DFT results

Formula  Space group  Case  Functional  V/N [Å3/atom]  measured
ZnMg<sub>7</sub>Si<sub>4</sub>  P-43m  -  SCAN  20.4  -
InGa<sub>4</sub>PBi<sub>4</sub>  R3m  -  r2SCAN meta-GGA  30.8  -
NbY<sub>2</sub>KO<sub>6</sub>  R3  -  MACE-MPA-0 (machine-learned potential)  15.2  -
Ga<sub>2</sub>Se<sub>2</sub>S  Cm  -1.5% (100) biaxial strain  PET-OMAD-S+D3(BJ) (machine-learned potential)  20.4  -
Al<sub>5</sub>InP<sub>6</sub>  R3  -  PBEsol+D3(BJ)  20.6  -
InAlGa2TeSe3  Cm  +0.8% biaxial strain in the (100) plane  rVV10  28.9  -
AlTi<sub>2</sub>SiGe  Imm2  -  HSE06 hybrid DFT  15.3  -
rock-salt YN  Fm-3m  -  vdW-DF2  15.5  volume 14.50 Å³/atom (diffraction)
Zr<sub>3</sub>MgN  Pmmm  -3.6% (100) biaxial strain  r2SCAN meta-GGA  18.1  -
Ir2CuZn  P4mm  -  optB88-vdW  14.0  -
SrSe<sub>4</sub>  C2/c  -  HSE06 hybrid DFT  28.6  -
InMgBr<sub>2</sub>Cl  P4/mmm  +2% uniaxial deformation along [110]  DFT-LDA  25.8  -